formula; symmetry; system; functional; mean atomic volume [A^3/atom]; lab value
Li₂NbO₇SrTa; I4mm; -; MACE-MPA-0 (machine-learned potential); 12.4; -
BiNa₆P; R3̄m; -; PBE+D3(BJ); 23.3; -
TaNbP2; P-6m2; at 4 GPa; DFT (PBE); 15.7; -
Heusler Ga₂LiRh; -; -; WC; 13.7; volume = 13.55 Å³/atom (diffraction)
cobalt zirconium silicide Co₂ZrSi₂; I4/mmm; -; DFT (r2SCAN); 13.3; -
molybdenum vanadium oxide MoV₃O₈; Cm; at a pressure of 6 GPa; MACE-MPA-0 (machine-learned potential); 12.1; -
platinum cobalt silicide PtCoSi₄; R3̄m; -; SevenNet-l3i5 (machine-learned potential); 14.2; -
Al₂NP; P3m1; at a pressure of 5 GPa; DFT (r2SCAN); 14.4; -
MoSSe; P6̄m2; -; MACE-MPA-0+D3(BJ) (machine-learned potential); 19.0; -
ordered Ge₀.₅Si₀.₅O₂; Cmmm; -; DFT (r2SCAN); 8.6; -
Mn-Co-Ni compound MnCoNi₆; R3̄m; at a pressure of 16 GPa; DFT (PBEsol); 10.0; -
ordered Ga₀.₂₅Al₀.₇₅N; P3m1; -1.5% biaxial strain parallel to (0001); DFT (PBE); 10.8; -
strontium hafnium chloride SrHfCl₂; P3̄m1; -; PET-MAD-S 1.6 (machine-learned potential); 21.4; -
Cu2CoSnS4; Fmm2; +1% biaxial strain in the (001) plane; PET-OMat-S+D3(BJ) (machine-learned potential); 19.1; unstrained Cu2CoSnS4 (I-42m): volume = 19.63 Å³/atom (diffraction)
β-MoSi2; P6222; -; MACE-MPA-0 (machine-learned potential); 13.5; MoSi2 (I4/mmm): volume = 13.42 Å³/atom (diffraction)
platinum nickel silicide PtNi₃Si₄; Pm; -; DFT (PBEsol); 12.6; -
niobium molybdenum nitride Nb₄MoN₅; R3̄m; at a pressure of 10 GPa; SevenNet-l3i5 (machine-learned potential); 10.6; -
NbW3S8; P-6m2; -; GFN1-xTB (tight binding); 16.9; -
In2AlGaAs3Sb; Amm2; Amm2 order with 50% unlike pairs; DFT (PBEsol); 26.8; -
3R-WS2; R3m; -1.2% biaxial strain in the (0001) plane; vdW-DF-C09; 17.1; unstrained WS2 (R3m): volume = 17.74 Å³/atom (diffraction)
Ca-Hf-Ag-Sn compound CaHfAg₂Sn₄; P4/mmm; -; DFT (PBEsol); 21.9; -
ScP; Fm-3m; at 16 GPa; PET-OMat-S (machine-learned potential); 16.4; ScP (Fm-3m) at ambient pressure: volume = 18.74 Å³/atom (diffraction)
Bi4NO4Br; C2/m; -3% uniaxial strain along [010]; DFT (PBE); 19.6; -
wurtzite InSb; P63mc; -; PET-OMat-S (machine-learned potential); 36.5; InSb (F-43m): volume = 33.85 Å³/atom (diffraction)